TiSe (Pm-3m) | PET-OMAD-S (machine-learned potential) | heat of formation -0.94 eV/atom [experiment: TiSe (phase not stated): formation enthalpy -222 kJ/mol (298.15 K, provisional value, uncertainty 42 kJ/mol, phase homogeneity range uncertain, calorimetry)]
Al1 Sn3 (P4/mmm, no. 123) | DFT (PBEsol) (remark: without LO-TO splitting) | top zone-centre optical mode 186 cm⁻¹
LaPd2As2 (I4/mmm) | RPBE | N(E) within ~0.2 eV of EF 0.349 states/eV per atom
Cd3 S1 Se1 Te1 (P3m1, no. 156), (0001) plane strained biaxially by +3% | DFT (PBEsol) | volume 29.9 Å³ per atom
Al1 In2 P1 Sb2 (C2/m, no. 12), 2 GPa | DFT (PBE) | N(E) within ~0.4 eV of EF 0.304 states/eV per atom
BaSrTi2O6 (Imm2) | DFT (PBEsol) | calculated Eg (direct) 1.958 eV [experiment: BaSrTi2O6 (alloy, Pm-3m): smallest direct gap 3.96 eV (film, optical transmittance)]
rutile MoO2 (P42/mnm) | DFT (PBE) | K0 233 GPa
Mg2TiSiO6 (R3), +0.8% biaxial strain in the (10-10) plane | rigid-ion Morse (force field) | volume 10.0 Å³ per atom
Li3 Sb1 Te4 (Pmm2, no. 25) | r2SCAN meta-GGA | N(E) within ~0.4 eV of EF 0.367 states/eV per atom
galena (PbS) (Fm-3m) | DFT (PBE) | a-axis length 6.003 angstrom | ρ 7.346 g/cc | average distance from each atom to its closest neighbor 3.002 angstrom | shortest Pb nearest-neighbour distance 3.002 angstrom | longest Pb bond length in the first coordination shell 3.002 angstrom [experiment: a = 5.936 Å (cubic, 299 K), density 7500 kg/m³, or 7.5 g/cm³ (cubic, 299 K)]
B1 Ga1 N1 Sb1 (P-6m2, no. 187), lattice parameters set to AlBNSb values | PBE+D3(BJ) | shear modulus (VRH average) 38.69 GPa | VRH-averaged elastic modulus E 100.5 GPa | c11 333.2 GPa | c12 162.0 GPa | c13 20.27 GPa | c33 45.20 GPa
Cr4 Mg1 Mn7 O16 (C2, no. 5) | r2SCAN meta-GGA | net magnetic moment μ 0.18 Bohr magnetons per atom
Mo3 Ta1 (Pm-3n, no. 223) | TPSS | N(E) within ~0.2 eV of EF 0.869 states/eV per atom
Mn2IrCoGe2 (P-6m2), -2% biaxial strain in the (0001) plane | DFT (PBEsol) | volume 12.5 Å³ per atom
O2 Ti1 (P63/mmc, no. 194) | revPBE | calculated Eg (direct) 3.428 eV [experiment: O2 Ti1 (anatase, I41/amd): smallest direct gap 3.98 eV (experiment quoted from earlier work)]
SnSi4C5 (I-4) | PBE+D3(BJ) (remark: doubtful: it includes the strain energy of another functional's geometry) | heat of formation -0.05 eV/atom
Na1 O5 Ta2 (Cmmm, no. 65) | r2SCAN meta-GGA | heat of formation -2.82 eV/atom
Au2Pb (Fd-3m) | DFT (PBEsol) (remark: without LO-TO splitting) | top zone-centre optical mode 185 cm⁻¹
C1 N2 Sn1 (R-3m, no. 166) | DFT (PBEsol) | lowest zone-centre optic mode frequency (negative when imaginary) 11.39 cm⁻¹
Ga1 Sb1 Se2 Te1, ultrathin sheet, both in-plane lattice constants changed by +1.5% | DFT-LDA | strain energy 3.598 meV per atom | average in-plane stress (tensile positive) 1.423 N/m
w-BN | DFT-LDA | K0 402 GPa [experiment: bulk modulus 400 GPa (wurtzite, 300 K)]
Mo1 Nb2 O8 V1 (Pm, no. 6) | DFT (PBEsol) | N(E) within ~0.4 eV of EF 0.519 states/eV per atom | DOS spin polarization near EF 17.94 %
Ca2 O6 Ti1 Zr1 (Amm2, no. 38) | DFT (PBEsol) | harmonic average of the effective mass of holes over crystal directions 1.626 m0
Al3 As4 In1 (P-4m2, no. 115) | DFT-LDA | lowest zone-centre optic mode frequency (negative when imaginary) 57.40 cm⁻¹